We ran hybrid DFT (HSE06) on trigonal In3NAs2 (P3m1, trigonal) (uniaxial strain ε = +1.5% along [0001]) and found that its calculated band gap is 0.00 eV.
We ran WC on trigonal KSbS2 (P-3m1, trigonal) and found that its calculated band gap is 0.63 eV. In experiments on KSbS2 (C2/c), the band gap is 1.67 eV (polycrystal, 300 K, database entry flagged as not calculated).
We ran DFT (r2SCAN) on rhombohedral Pb3MgSe2Te2 (R3m, rhombohedral) ((10-10)-plane biaxial strain: -1%) and found that its energy relative to the unstrained cell is 1.431 meV/atom and its mean in-plane stress, positive in tension is -0.769 GPa.
When orthorhombic ordered SiZr0.5Ti0.5O4 (Cmm2, orthorhombic) is calculated with DFT (PBEsol), the volume is 9.6 Å³/atom.
We ran MACE-MPA-0 (machine-learned potential) on orthorhombic Hf4PdZn (Cmmm, orthorhombic) and found that its bulk modulus is 125 GPa.
We ran MACE-MPA-0+D3(BJ) (machine-learned potential) on rhombohedral caesium hexafluoroosmate(V) (CsOsF6) (R-3m, rhombohedral) and found that its shear modulus (Hill average) is 7.35 GPa, its Young's modulus (Hill average) is 18.51 GPa, its elastic constant C11 is 32.22 GPa, its elastic constant C12 is 12.23 GPa, its elastic constant C13 is 1.50 GPa and its elastic constant C33 is 24.55 GPa.
When rhombohedral HfCoNiSi3 (R3m, rhombohedral) (pressurized to 8 GPa) is calculated with DFT (PBEsol), the density of states within about 0.2 eV of the Fermi level is 0.348 states/eV per atom.
We ran DFT (LDA) on monoclinic Hf2TaWS4Se4 (C2/m, monoclinic) (remark: doubtful: it includes the strain energy of another functional's geometry) and found that its formation energy is -1.07 eV/atom.
When tetragonal MgZr2Ga (P4/mmm, tetragonal) is calculated with hybrid DFT (HSE06), the calculated band gap is 0.00 eV.
When AlB2-type MgB2 (P6/mmm) (+1.5% uniaxial strain along [11-20]) is calculated with DFT (LDA), the density of states within about 0.2 eV of the Fermi level is 0.233 states/eV per atom, the mean Fermi velocity is 8.381 10⁵ m/s, the energy relative to the unstrained cell is 2.799 meV/atom and the uniaxial stress, positive in tension is 6.390 GPa.
We ran DFT (PBEsol) on tetragonal Ti2Co (I4/mmm, tetragonal) and found that its density of states within about 0.2 eV of the Fermi level is 0.884 states/eV per atom, its mean Fermi velocity is 2.743 10⁵ m/s, its spin polarisation near the Fermi level is 5.40 % and its largest spin moment on one atom is 0.289 μB.
When tetragonal ordered In0.5Al0.5P (I-42d, tetragonal) ((001)-plane biaxial strain: +3%) is calculated with DFT (r2SCAN) (remark: without LO-TO splitting), the highest zone-center phonon is 418 cm-1.
We ran hybrid DFT (HSE06) on rhombohedral Lu2ZnTiO6 (R-3, rhombohedral) and found that its calculated smallest direct gap is 4.966 eV, its hole mass (harmonic mean over directions) is 1.029 m_e, its shear modulus (Hill average) is 64.73 GPa, its Young's modulus (Hill average) is 167.4 GPa, its elastic constant C11 is 282.5 GPa and its elastic constant C12 is 146.4 GPa.
When tetragonal VTaRh6 (P4/mmm, tetragonal) is calculated with DFT (PBEsol), the volume is 13.7 Å³/atom.
When CaRuSi2 (P4/mmm) is calculated with DFT (PBEsol) (remark: without LO-TO splitting), the highest zone-center phonon is 388 cm-1.
When tetragonal ordered LiMgSb0.5P0.5 (P4mm, tetragonal) is calculated with SCAN (remark: doubtful), the hole mass (harmonic mean over directions) is 0.363 m_e.
We ran DFT (PBEsol) on monoclinic GaAl4Sb2N3 (C2, monoclinic) and found that its density of states within about 0.2 eV of the Fermi level is 0.243 states/eV per atom.
We ran hybrid DFT (HSE06) on Ge5Si (P3m1) (-0.8% uniaxial strain along [0001]) and found that its calculated band gap is 0.92 eV.
When hexagonal ZrAuHg4 (P6/mmm, hexagonal) is calculated with r2SCAN+SOC, the volume is 20.7 Å³/atom.
We ran DFT (PBEsol) on Hg2MgSeTe2 (Cm) and found that its formation energy is -0.40 eV/atom.
When monoclinic AgZn2AlSe3S (Cm, monoclinic) is calculated with DFT (PBEsol) (remark: doubtful), the static dielectric constant is 9.9.
We ran DFT (PBEsol) on CrSnO2 (P63/mmc) (+1.5% biaxial strain in the (11-20) plane, other dimensions held) (remark: without LO-TO splitting) and found that its highest zone-center phonon is 518 cm-1.
When tetragonal perovskite monostrontium ruthenate (I4/mcm, tetragonal) (uniaxial strain ε = -2% along [001]) is calculated with mBEEF, the calculated band gap is 0.00 eV. In experiments on unstrained SrRuO3 (Pnma), the band gap is 0 eV (a metal, no gap).
We ran DFT (PBEsol) on hexagonal In3P2As (P6_3mc, hexagonal) and found that its volume is 26.3 Å³/atom.